Simulation summary

Q: What does DFT-PBEsol give for tetragonal Li4NbO4 (I4/m, no. 87) (+0.5% equibiaxial strain in (001))?
A: The unit-cell parameter a is 7.668 angstrom, the unit cell dimension c is 3.245 angstrom, the volumetric mass density is 3.215 g cm⁻³, the nearest-neighbor distance averaged over all atoms is 1.927 angstrom, the shortest Li–neighbor distance in the first coordination shell is 1.926 angstrom and the maximum distance from Li to its first-shell neighbors is 2.045 angstrom.

Task: estimate the PET-OMAD-S (machine-learned potential) result for CdCu3S2Se2 (P3m1).
Answer: bulk modulus B 72 GPa

Task: estimate the DFT-PBEsol result for BaSrIrO4 (I4mm) (-2.4% biaxial strain in the (001) plane).
Answer: calculated band-gap energy 0.00 eV

Task: estimate the DFT (LDA) result for SnIn2S2Te2 (I-4m2).
Answer: density of electronic states g(E) within roughly 0.2 eV on either side of the Fermi level 0.269 states/eV per atom

Task: estimate the revTPSS result for monoclinic tungstic oxide (P2_1/c, no. 14).
Answer: E_form -1.97 eV per atom
When WO3 (monoclinic, P21/c) is measured, the formation enthalpy is -842.7 kJ/mol (298 K).

Q: What does DFT-PBE give for LiZnP (F-43m) (+2% biaxial strain in the (001) plane, other dimensions held) (remark: without LO-TO splitting)?
A: The ω_max(Γ) is 344 cm-1.
In experiments on unstrained LiZnP (F-43m), the highest zone-centre phonon is 363 cm⁻¹ (Raman scattering).

Q: What does PET-MAD-S 1.6 (machine-learned potential) give for tetragonal GaAl2As3 (I-4m2, no. 119) (+2% axial strain in the [001] direction)?
A: The strain energy is 2.081 meV/atom and the longitudinal stress in uniaxial tension (+) or compression (−) is 1.478 GPa.

Task: estimate the PBE+D3(BJ) result for orthorhombic LaSn2 (Cmmm, no. 65).
Answer: E_form -0.73 eV per atom

Task: estimate the GW (G0W0@PBE) result for trigonal Ga4TeSe3 (P3m1, no. 156) (+0.5% axial strain in the [0001] direction).
Answer: calculated smallest valence-to-conduction band gap at the same k-point 1.204 eV

Task: estimate the DFT-PBEsol result for orthorhombic Ba2PbSb2 (Cmc2_1, no. 36).
Answer: E_form -0.77 eV per atom

Q: What does MACE-MPA-0 (machine-learned potential) give for rhombohedral hafnium monochloride (R-3m, no. 166) (remark: doubtful: it includes the strain energy of another functional's geometry)?
A: The E_form is -1.29 eV per atom.

Q: What does DFT-PBE give for tetragonal CaGaN (P4/nmm, no. 129) (-0.8% equibiaxial strain in (001))?
A: The density of electronic states g(E) within roughly 0.2 eV on either side of the Fermi level is 0.146 states/eV per atom.

Task: estimate the r2SCAN+D3(BJ) result for monoclinic Mo2SSe2Te (Pm, no. 6).
Answer: effective mass of electrons 0.78 m₀

Q: What does PBE+D3(BJ) give for rhombohedral Al2PAs (R3m, no. 160) (+1.2% equibiaxial strain in (0001))?
A: The cell volume per atom is 21.9 Å3/atom.

Q: What does DFT-PBE give for ZrTa (Cmmm)?
A: The density of electronic states g(E) within roughly 0.2 eV on either side of the Fermi level is 1.614 states/eV per atom and the average vF is 4.404 10⁵ m/s.

Q: What does PET-OMAD-S+D3(BJ) (machine-learned potential) give for HfZrSSe3 (P3m1)?
A: The softest optical mode frequency at q = 0 (negative if unstable) is 36.16 cm-1.